Simulation summary

compound, symmetry, system, theory, remark, result, experimental value
orthorhombic BaPd2Ga, Pmmn, "neutral vacancy on the Ba sublattice, 32-atom cell", PBEsol, -, DOS near EF (about ±0.4 eV) 0.397 states/eV per atom, -
monoclinic In5GaAl2As8, Pm, "neutral vacancy on the In sublattice (site 1 of 5), 32-atom cell, from the pure elements", PET-OMat-S (machine-learned potential), -, E_f 3.01 eV, -
orthorhombic Sc2ZrCoCu2Al3(010), Amm2, 22.6 Å film, HSE06, -, WF 3.30 eV, -
monoclinic Rb3LuF6(010), C2/m, 9.9 Å film, HSE06, -, electron affinity 1.66 eV, -
tetragonal Ag7Cu3(110), P4mm, 8.0 Å film, r²SCAN+SOC, doubtful, DOS near EF (about ±0.2 eV) 0.247 states/eV per atom, -
tetragonal RhAuIn4(101), P4/mmm, 11.1 Å film, HSE06, -, calculated band gap Eg 0.00 eV, -
monoclinic ordered Sn0.25Ge0.3125Si0.4375, Cm, "Pb on the Si site (site 1 of 7), 1 in 14", HSE06, doubtful: it includes the strain energy of another functional's geometry, substitutional energy 0.88 eV, -
Cd4HgSe5, R3m, "(11-20) surface, 8.6 Å film", r2SCAN, -, surface energy 0.31 J/m2, -
Pt2Al, -, "slab cut parallel to the (100) plane, about 11 Å thick, with Au for the outermost Pt", PBEsol, -, WF 4.76 eV, -
triclinic GeCr2VSeS5, P1, -, BEEF-vdW, doubtful: it includes the strain energy of another functional's geometry, formation enthalpy -0.58 eV per atom, -
Pd8Cu, -, "slab cut parallel to the (110) plane, about 12 Å thick ({100} on the underlying cubic axes), with Au for the outermost Pd", r2SCAN, -, calculated band gap Eg 0.00 eV, -
rhombohedral NiGeO3(0001), R-3, 13.6 Å film, r²SCAN+rVV10, -, highest spin moment of any atom 1.680 μB, -
trigonal MgZn2N2(11-20), P-3m1, 8.3 Å film, r2SCAN, -, surface energy 1.85 J/m2, -
orthorhombic HfNiGe, Pnma, -, r²SCAN+rVV10, -, DOS near EF (about ±0.4 eV) 0.350 states/eV per atom, -
hexagonal Ir(0001), P6_3/mmc, 4.4 Å film, HISS, -, calculated band gap Eg 0.00 eV, "bulk Ir (phase not stated): band gap 0 eV (metallic, no gap)"
Ca2SnO4, Pbam, -, HSE06, -, lattice parameter along the a axis 5.737 Å; b 9.741 Å; lattice constant c 3.260 Å; ρ 4.792 g/cm^3; average distance from each atom to its closest neighbor 2.149 Å; shortest interatomic distance d_min 2.023 Å, "a = 5.75, b = 9.699, c = 3.266 Å (orthorhombic Pb2PtO4-type, powder XRD, on the paper's own axes)"
orthorhombic InGa2Al5N8, Pmm2, "neutral Ga on the Al site (site 4 of 4), 32-atom cell", HSE06, -, calculated largest energy gap near the Fermi level 3.197 eV; calculated occupied-unoccupied gap 3.197 eV, -
tetragonal Zr2Co2Al(100), P4/mbm, 3.4 Å film, PBEsol+DMFT, -, largest local d moment surviving at long times in the paramagnet 0.079 μB; largest instantaneous d-shell magnetic moment 1.434 μB; quasiparticle mass renormalisation 1.138, -
rhombohedral Fe3Ga2(11-20), R-3m, 4.0 Å film, PBEsol, -, average distance from each atom to its closest neighbor 2.394 Å; separation of the film's two opposite outermost atomic planes 2.758 Å; shortest interatomic distance d_min 2.349 Å, -
orthorhombic HgGeSe(100), Pmn2_1, 7.8 Å film, HSE06, -, calculated band gap Eg 0.74 eV, -
tetragonal AgCuHgGeS4, I-4, -, r2SCAN, -, lattice parameter along the a axis 5.634 Å; lattice constant c 10.79 Å, -
orthorhombic CuBiSe2, Pnma, "As on the Se site (4-fold site), 1 in 16", LDA, -, calculated occupied-unoccupied gap 0.000 eV, -
triclinic Pb4Sn2Se3Te3, P1, "neutral Te on the Se site (site 2 of 3), 24-atom cell", PBEsol, -, "avg. 1NN radial relaxation around the defect (+ outward, − inward) 0.095 Å; largest displacement magnitude among host-lattice atoms 0.134 Å", -
triclinic In4HfSn2O12, P1, -, r²SCAN+rVV10, -, median optical transition energy 8.954 eV, -
TiMnPtAl, F-43m, "(110) surface, 6.3 Å film", r2SCAN, -, average distance from each atom to its closest neighbor 2.547 Å; separation of the film's two opposite outermost atomic planes 5.149 Å; shortest interatomic distance d_min 2.500 Å, -
orthorhombic ordered InP0.75As0.25, I2_12_12_1, "Ge on the As site, 1 in 4", PBEsol, doubtful, total spin moment ms of the cell 0.250 μB; highest spin moment of any atom 0.054 μB, -
TaNb2W3, P4/mmm, "(101) surface, 12.2 Å film", HSE06, -, WF 3.73 eV, -
tetragonal Rb2NiCl5(100), I4mm, 17.6 Å film, r2SCAN, -, total magnetic moment per atom 0.12 μB per atom, -
V4Pd5, -, "slab cut parallel to the (001) plane, about 7 Å thick", HSE06, -, calculated band gap Eg 0.00 eV, -
Zn2Cr3AlSe8, R-3m, -, PBEsol, -, highest spin moment of any atom 2.735 μB, -
orthorhombic Ba5Pd2Bi, Fmmm, -, r²SCAN+SOC, -, DOS near EF (about ±0.4 eV) 0.806 states/eV per atom, -
cubic NaTiIrSn, F-43m, -, r²SCANh, -, median optical transition energy 3.775 eV, -